Computed values

| formula | symmetry | case | theory | volume per atom [Å³/atom] | experiment |
|---|---|---|---|---|---|
| monoclinic HfTa$_2$Nb$_2$ | #12 | - | mBEEF | 18.1 | - |
| tetragonal Cu$_2$ZnPbSe$_4$ | #82 | - | HSE | 24.1 | - |
| wolframite InTaO4 | P2/c | - | PET-OMat-S+D3(BJ) (machine-learned potential) | 12.3 | volume 11.98 Å³/atom (diffraction) |
| monoclinic ordered InP$_{0.4}$As$_{0.6}$ | #8 | at 1.5 GPa | PET-OMAD-S (machine-learned potential) | 26.4 | - |
| ScInS2 | R-3m | - | GGA-PBEsol | 21.6 | - |
| monoclinic La$_2$Ir$_2$Ni | #12 | - | HSE03 | 20.9 | - |
| orthorhombic LaYRhGe | #38 | - | r²SCAN | 24.0 | - |
| tetragonal ordered Sc$_{0.5}$Al$_{0.5}$N | #115 | - | GGA-PBEsol | 12.3 | - |
| trigonal GaAl$_5$PAs$_5$ | #156 | +1.2% biaxial strain parallel to (0001) | SCAN | 22.9 | - |
| BaS3 | Aea2 | -2.4% uniaxial strain along [010] | r²SCAN | 28.6 | unstrained BaS3 (P21212): volume 24.16 Å³/atom (diffraction) |
| trigonal Si$_5$C | #156 | - | GFN1-xTB (tight binding) | 18.3 | - |
| tetragonal Ni$_3$Sn | #139 | - | SOGGA | 12.3 | Ni3Sn (Fm-3m): volume 13.37 Å³/atom (diffraction) |
| XeF2 | I4/mmm | at 2 GPa | vdW-DF3-opt1 | 18.5 | - |
| SiH | R-3m | - | SevenNet-l3i5+D3(BJ) (machine-learned potential) | 14.3 | SiH (P-3m1): volume 17.15 Å³/atom (diffraction) |
| zinc blende ZnSe | #216 | - | PET-MAD-S 1.6 (machine-learned potential) | 22.7 | volume 22.76 Å³/atom (diffraction) |
| Ba2HfZrO6 | P4/mmm | -0.8% biaxial strain in the (001) plane | PET-OMat-S (machine-learned potential) | 14.8 | - |